First-principles data

Task: estimate the SevenNet-0 (machine-learned potential) result for MgNiTe4 (space group P21/c).
Answer: formation enthalpy -0.36 eV/atom

Task: estimate the r2SCAN result for Co2NiSi6 (space group Immm) (remark: doubtful: it includes the strain energy of another functional's geometry).
Answer: formation enthalpy -0.43 eV/atom

Q: What does PBEsol give for GeSi9 (space group R3m)?
A: The formation enthalpy is 0.00 eV/atom.

Q: What does optB88-vdW give for Cu3Pt (space group P-6m2)?
A: The N(E) within ~0.2 eV of EF is 0.338 states/eV per atom and the avg. Fermi velocity vF is 8.646 10⁵ m/s.

Q: What does PBEsol give for CdHgMg3SSe4 (space group Pm) (under biaxial strain of +2.4% in the (001) plane)?
A: The effective mass of electrons is 0.09 m₀.

Q: What does PBE give for Ge2O6Ti (space group C2)?
A: The unit cell dimension a is 9.664 Å, the b-axis length is 5.107 Å, the unit-cell parameter c is 5.876 Å, the density is 3.313 g/cm3, the mean nearest-neighbour distance is 1.767 Å and the conventional unit cell angle β is 91.53 deg.

As measured, unstrained Nb2O5 (phase not stated) has an electron mass of 3 m_e (density-of-states).
Task: estimate the PBE result for B-Nb2O5 (space group C2/c) (-1.6% axial strain in the [010] direction).
Answer: effective mass of electrons 1.17 m₀

Task: estimate the PBEsol result for Pd3Sn (space group Pmmn) (under biaxial strain of +0.8% in the (100) plane).
Answer: distance from Sn to its farthest first-shell neighbor 2.889 Å and strain perpendicular to the (100) plane -0.773 %

Task: estimate the PBEsol result for Ba2O6PbSn (space group P4/mmm) (remark: doubtful).
Answer: Hill shear modulus 79.93 GPa, E_VRH 198.1 GPa, single-crystal elastic constant C11 247.9 GPa, single-crystal elastic constant C12 65.42 GPa, single-crystal elastic constant C13 65.90 GPa and single-crystal elastic constant C33 247.6 GPa

Task: estimate the PBE+D3 result for Bi2Cl8S2Zn3 (space group C2/m).
Answer: lowest optical-branch frequency at the BZ center (negative for an imaginary mode) -58.73 cm-1

Task: estimate the r2SCAN result for Bi2FeO6Ru (space group R3).
Answer: cell volume per atom 12.5 Å3/atom

Task: estimate the MACE-MPA-0 (machine-learned potential) result for GePt2Si (space group P21/m).
Answer: formation enthalpy -0.60 eV/atom

Q: What does SCAN give for CoFeMn2 (space group Pmm2) (remark: doubtful)?
A: The N(E) within ~0.2 eV of EF is 1.103 states/eV per atom and the avg. Fermi velocity vF is 2.785 10⁵ m/s.

Q: What does rev-vdW-DF2 give for BrGa2P (space group R3m)?
A: The formation enthalpy is -0.34 eV/atom.

Task: estimate the PBE+D3(BJ) result for GaGeSb3SnTe8 (space group Pm) (-1.2% axial strain in the [010] direction).
Answer: cell volume per atom 28.8 Å3/atom

In the lab, unstrained BP (F-43m) shows a volume of 11.77 Å³/atom (diffraction).
Q: What does PET-OMAD-S (machine-learned potential) give for zinc-blende BP (under biaxial strain of -1.5% in the (111) plane)?
A: The cell volume per atom is 11.2 Å3/atom.

Q: What does PET-OMAD-S (machine-learned potential) give for Ba4O15PbSn5 (space group P4/mmm) (under biaxial strain of +2% in the (001) plane)?
A: The strain energy per atom is 10.06 meV/atom and the mean in-plane normal stress in the tension-positive convention is 5.557 GPa.

Q: What does PBEsol give for GeO4Si (space group Cmmm) (+2.4% axial strain in the [001] direction)?
A: The calculated smallest valence-to-conduction band gap at the same k-point is 2.871 eV.

Task: estimate the MACE-MPA-0 (machine-learned potential) result for FeNiB (space group Amm2) (remark: without LO-TO splitting).
Answer: highest optical phonon frequency at Γ 515 cm-1

Task: estimate the r2SCAN result for TiZr2S6 (space group Immm) (remark: doubtful: it includes the strain energy of another functional's geometry).
Answer: formation enthalpy -1.35 eV/atom

Q: What does PBEsol give for AgAlNa4Sn2 (space group C2/m) (uniaxial strain ∥ [001]: +2%, transverse dimensions constant) (remark: doubtful)?
A: The N(E) within ~0.2 eV of EF is 0.151 states/eV per atom.

Q: What does PBEsol give for Mo2N4TaW (space group P3m1) (uniaxial strain ∥ [0001]: -1.5%, transverse dimensions constant)?
A: The mean nearest-neighbour distance is 2.141 Å, the distance from nitrogen to the closest atom in its first coordination shell is 2.117 Å and the distance from N to its farthest first-shell neighbor is 2.236 Å.

Q: What does EAM (force field) give for Ag4Al5Cu (space group P-6m2) (remark: doubtful: it relaxed to a cell whose proportions differ from the given one's by over 8%)?
A: The cell volume per atom is 16.3 Å3/atom.

Task: estimate the HSE03 result for a 2D slab of SbScSeTe2 (remark: doubtful).
Answer: E_vac − E_VBM 4.65 eV

Task: estimate the PBE result for InKPt (space group F-43m).
Answer: N(E) within ~0.2 eV of EF 0.466 states/eV per atom and avg. Fermi velocity vF 4.547 10⁵ m/s

Q: What does PBE give for Cd5PbSe6 (space group P3m1) (remark: doubtful)?
A: The harmonic mean of the directional hole effective masses is 2.598 m₀.

Task: estimate the r2SCAN result for Nb4Se15Ta2 (space group Cm).
Answer: cell volume per atom 26.9 Å3/atom

Q: What does WC give for InPdSc2 (space group F-43m) (remark: doubtful: a missing or small moment may come from starting with too little spin, or none)?
A: The N(E) within ~0.2 eV of EF is 1.678 states/eV per atom and the avg. Fermi velocity vF is 0.958 10⁵ m/s.

Experiment gives unstrained O4RuSr2 (I4/mmm) a volume of 13.60 Å³/atom (diffraction).
Task: estimate the MACE-MPA-0 (machine-learned potential) result for layered perovskite O4RuSr2 (under biaxial strain of +1.6% in the (001) plane).
Answer: cell volume per atom 14.3 Å3/atom

Q: What does PBE give for zinc-blende GeSn?
A: The formation enthalpy is 0.02 eV/atom.

Task: estimate the PBE0 result for Pb4S3Se (space group R-3m) (under biaxial strain of -2% in the (0001) plane).
Answer: calculated E_gap 0.86 eV

Task: estimate the SevenNet-0 (machine-learned potential) result for O4SiTi (space group Cmmm) (under biaxial strain of -0.8% in the (001) plane).
Answer: cell volume per atom 9.2 Å3/atom